First-principles data

Crystal	Space group	Case	Theory	Theoretical band gap [eV]	lab value
RbLiGeF6	P312, trigonal	-	DFT (PBEsol)	6.25	-
Rb3Ag3Sb2	R-3m	on the lattice of Cs3Ag3Sb2	DD-RSH-CAM	2.10	-
TiNbZn6	P4/mmm, tetragonal	-	hybrid DFT (HSE06)	0.00	-
GeCl4	I-42m	-	DFT (r2SCAN)	4.79	-
Sc3Zn2Ga	P-3m1	+1.6% biaxial strain in the (0001) plane, other dimensions held	DFT (r2SCAN)	0.00	-
Ca2BeN2	I4/mmm, tetragonal	on the lattice of Sr2BeN2	DFT (r2SCAN)	1.17	-
MgZn2O3	P3m1	-	r²SCAN0	4.00	MgZn2O3 (alloy, P63mc): band gap 3.99 eV (film, optical transmission)
RaSrPd2O6	P3m1	-	hybrid DFT (HSE06)	3.20	-